Simulation summary

Crystal	Symmetry	Case	Theory	Result	experiment
orthorhombic CoNiSc6	Pmmm, No. 47	-	PET-OMat-S (machine-learned potential)	bulk modulus B 64 GPa	-
hexagonal BiTi	P63/mmc, No. 194	initial space group P63/mmc	PBEsol+DMFT	largest long-lived d-shell local moment in the paramagnetic state 0.336 μB; largest instantaneous d-shell magnetic moment 1.720 μB; quasiparticle mass enhancement factor m*/mb 1.386	-
orthorhombic B6Nb5	Cmmm, No. 65	biaxially strained by -0.5% in the (001) plane	DFT-r2SCAN	a-axis length 3.138 Å; b 22.68 Å; unit-cell parameter c 3.315 Å; D_calc 7.453 g/cm^3; mean nearest-neighbour distance 2.092 Å; shortest Nb–neighbor distance in the first coordination shell 2.368 Å	-
orthorhombic O2Ta	Fmm2, No. 42	-	DFT (LDA)	volume per atom 11.9 A^3/atom	O2Ta (I41/a): volume 11.31 Å³/atom (diffraction)